DFT results

With HISS+SOC, we obtain for the (001) surface of PtS2 [Fd-3m] (10.0 Å film) a calculated smallest direct gap of 1.424 eV.
Calculations on the (11-20) surface of Fe7Co [P-6m2] (3.6 Å film) with DFT (LDA) (remark: doubtful: it includes the strain energy of another functional's geometry) yield a surface energy of 4.52 J/m².
Calculations on a sheet of PtPd2Te3Se3 [R3] (3 layers) with HSE06+D3(BJ) yield a calculated band gap of 0.00 eV.
Calculations on an ultrathin sheet of Pb₅S₂I₆ [C2/m] (layer count 2) with HSE12s yield a mean electron mass of 0.38 electron masses.
With OFR2, we obtain for a neutral W antisite on the Mn site (8-fold site) in Ti₂WMn₃ [P4/mmm] (calculated in a cell of 24 atoms) a density of states within about 0.4 eV of the Fermi level of 0.661 states/eV per atom, a spin polarisation near the Fermi level of -20.99 %, a net spin moment of the cell of 2.629 μB and a largest spin moment on one atom of 1.138 μB.
With hybrid DFT (HSE06), we obtain for the (001) face of CrSbSe [P2₁3] (film thickness 6.3 Å) an ionization potential of 5.28 eV.
Calculations on the (11-20) surface of Sc4SnBiN2 [P-6m2] (8.3 Å film) with DFT-PBEsol yield a density of states within about 0.2 eV of the Fermi level of 0.683 states/eV per atom.
With DFT-PBEsol, we obtain for La₃AgO₆ [P2/m] a lowest optical phonon at the zone centre (negative if imaginary) of 55.98 cm⁻¹.
With r2SCAN+D3(BJ)-ATM, we obtain for Cl incorporated on the O sublattice in Cs₃IrO₄ [I4/mmm] (substituted fraction x = 1/16) a net spin moment of the cell of 7 μB and a largest spin moment on one atom of 0.789 μB.
With rev-vdW-DF2, we obtain for the (11-20) face of SrAg₂Zn [R3m] (film thickness 9.1 Å) (remark: doubtful: it includes the strain energy of another functional's geometry) a surface energy of 0.79 J/m².
With DFT (r2SCAN), we obtain for a neutral Au-on-Sb antisite in AuSnSb2 [I-42d] (32-atom cell) a density of states within about 0.4 eV of the Fermi level of 0.431 states/eV per atom.
With HISS, we obtain for the (100) surface of Rb2VCl3F [Immm] (4.2 Å film) (remark: not the ground state) an electron affinity of 1.16 eV.
Calculations on the (110) face of Ge₅Si [C2/m] (slab thickness 7.6 Å, H-passivated) with DFT (r2SCAN) yield an electron affinity of 2.91 eV.
Calculations on Hg2SO4 [P2/c] with r2SCAN+D3(BJ) yield a lattice constant a of 6.336 Å, a lattice constant b of 4.394 Å and a lattice constant c of 8.363 Å. In the lab, it shows a = 6.28, b = 4.427, c = 8.367 Å (X-ray diffraction, on the paper's own axes).
Calculations on NbW3S6Te2 [Cm] with r2SCAN+D3(BJ) yield a density of states within about 0.4 eV of the Fermi level of 0.279 states/eV per atom.
Calculations on Ir incorporated on the Ta sublattice in Li₇TaO₆ [R3] (substituted fraction x = 1/4) with SCAN yield a net spin moment of the cell of 2 μB and a largest spin moment on one atom of 1.146 μB.
Calculations on SrSnS₂ [P2₁/m] with hybrid DFT (HSE06) yield a lattice constant a of 4.347 Å, a lattice constant b of 4.161 Å, a lattice constant c of 11.79 Å, a density of 4.216 g/cm³, a mean distance to the nearest neighbour of 2.789 Å and a β of the conventional cell of 92.12 °.
With DFT-PBEsol, we obtain for the (100) face of Ti₅MoCu₂ [I4/mmm] (film thickness 8.9 Å) a surface energy of 2.09 J/m².
With r2SCAN+rVV10, we obtain for ScRh₂NiB [P4/mmm] a density of states within about 0.4 eV of the Fermi level of 0.148 states/eV per atom.
With DFT-PBEsol, we obtain for Sn₂TiO₄ [P4₂/mbc] a lattice constant a of 8.475 Å and a lattice constant c of 5.918 Å. Measurements on it find a = 8.492, c = 5.923 Å (X-ray diffraction).
With M08-SO, we obtain for a neutral P antisite on the In site in InGa₂AlP₄ [Pmm2] (calculated in a cell of 32 atoms) (remark: doubtful) a calculated widest gap near the Fermi level of 2.012 eV and a calculated gap between filled and empty levels of 2.012 eV.
Calculations on Ga incorporated on the Sn sublattice (site 2 of 2) in TaSn₂PtSe₈ [P3m1] (x_Ga = 25%) with r2SCAN+rVV10 yield a density of states within about 0.4 eV of the Fermi level of 0.323 states/eV per atom.
Calculations on the (101) surface of RhPdBi4 [P4/mmm] (15.4 Å film) with DFT (r2SCAN) yield a calculated band gap of 0.00 eV.
Calculations on the neutral O self-interstitial in CsRbHOCl [Cm] (pure-element reservoirs, 30-atom supercell) with N12 (remark: doubtful: it includes the strain energy of another functional's geometry) yield a defect formation energy of 0.54 eV.